Calculated properties

PET-OMat-S (machine-learned potential) predicts that Cr2NCl [P3m1] has a volume of 14.1 Å³/atom. GGA-PBEsol predicts that LaLuAl2O6 (lanthanum lutetium aluminum oxide) [#155] has a volume of 10.3 Å³/atom. PBE+D3(BJ) predicts that zinc selenide [#180] has a volume of 20.4 Å³/atom. In the lab, ZnSe (F-43m) shows a volume of 22.76 Å³/atom (diffraction). PBE+D3(BJ) predicts that Sn3Zn2S5 (tin zinc sulfide) [#139] has a volume of 21.3 Å³/atom. PET-OMAD-S (machine-learned potential) predicts that ferroelectric lithium niobate [#161] has a volume of 10.5 Å³/atom. When it is measured, the volume is 10.62 Å³/atom (300 K, diffraction). PET-OMat-S (machine-learned potential) predicts that GeLi2O6W [#148] has a volume of 9.9 Å³/atom. GGA-PBE predicts that lonsdaleite (C) [P63/mmc] has a volume of 5.7 Å³/atom. In experiments on it, the volume is 5.56 Å³/atom (diffraction). SCAN gives germanium a volume of 22.8 Å³/atom. In the lab, Ge (Fd-3m) shows a volume of 22.64 Å³/atom (298 K, diffraction). r²SCAN gives Cs3LuBr6 (cesium lutetium bromide) [#225] (under 1 GPa pressure) a volume of 42.9 Å³/atom. rigid-ion Morse (force field) predicts that Sr2ZrTiO6 (strontium zirconium titanium oxide) [#99] (remark: doubtful) has a volume of 13.3 Å³/atom. PET-OMat-S (machine-learned potential) gives the Co-Ag compound Co3Ag [#187] a volume of 12.7 Å³/atom. r²SCAN predicts that molybdenum mononitride [#216] has a volume of 12.4 Å³/atom. In the lab, MoN (P63mc) shows a volume of 10.01 Å³/atom (diffraction). rigid-ion Morse (force field) predicts that h-BN-type magnesium oxide (input structure in space group P63/mmc) has a volume of 11.3 Å³/atom. In the lab, MgO (Fm-3m) shows a volume of 9.44 Å³/atom (diffraction). GGA-PBE predicts that Sn5C3 (tin carbide) [#215] has a volume of 21.4 Å³/atom. PET-MAD-S 1.6 (machine-learned potential) predicts that CaHfO6SrZr [#216] has a volume of 13.9 Å³/atom. SevenNet-0 (machine-learned potential) gives AlAsGaN [#156] (+2% biaxial strain parallel to (0001)) a volume of 17.6 Å³/atom. r²SCAN gives PbHgS2 (lead mercury sulfide) [#156] a volume of 30.5 Å³/atom. Tersoff (force field) gives Ge3Si5 [#8] a volume of 21.0 Å³/atom. PBE+D3(BJ) predicts that the Ba-Pb compound BaPb3 [#166] has a volume of 34.2 Å³/atom. GGA-PBEsol predicts that Ga5AlP6 [Cm] (+2% biaxial strain in the (001) plane) has a volume of 20.8 Å³/atom. rigid-ion Morse (force field) predicts that alpha-quartz silica [#154] (+1.2% biaxial strain parallel to (10-10)) has a volume of 12.9 Å³/atom. In the lab, unstrained SiO2 (P3221) shows a volume of 12.56 Å³/atom (diffraction). GGA-PBE gives C3NTi4 [#166] (-0.75% biaxial strain parallel to (0001)) a volume of 9.9 Å³/atom. GGA-PBEsol predicts that Al2As3In4Sb3 [#156] (uniaxial [11-20] strain of -1.6%) has a volume of 29.4 Å³/atom. GGA-PBEsol gives Mg5S3Se2 [#160] a volume of 23.9 Å³/atom. PET-OMAD-S (machine-learned potential) predicts that TaC2 [P6/mmm] has a volume of 8.8 Å³/atom. MACE-MPA-0 (machine-learned potential) predicts that CdMgSSe [#156] (+1.5% biaxial strain parallel to (11-20)) has a volume of 27.1 Å³/atom. GGA-PBE predicts that GeSiTa [#107] (+0.75% biaxial strain parallel to (001)) has a volume of 15.8 Å³/atom. GGA-PBEsol predicts that InAlN2 (indium aluminum nitride) [#160] (under 1 GPa pressure) has a volume of 12.8 Å³/atom. MACE-MPA-0 (machine-learned potential) gives WMoN2 [C2/m] (-0.5% uniaxial strain along [010]) a volume of 9.9 Å³/atom. GGA-PBEsol predicts that CdPbSeTe [#160] (uniaxial [11-20] strain of -3%) has a volume of 27.4 Å³/atom. GGA-PBE gives CsCl-type rubidium chloride (-0.5% biaxial strain parallel to (110)) a volume of 32.0 Å³/atom. In experiments on unstrained RbCl (Fm-3m), the volume is 35.63 Å³/atom (diffraction). LDA predicts that Rb4Ca3CdCl12 (rubidium calcium cadmium chloride) [#229] (uniaxial [001] strain of +0.75%) has a volume of 28.1 Å³/atom.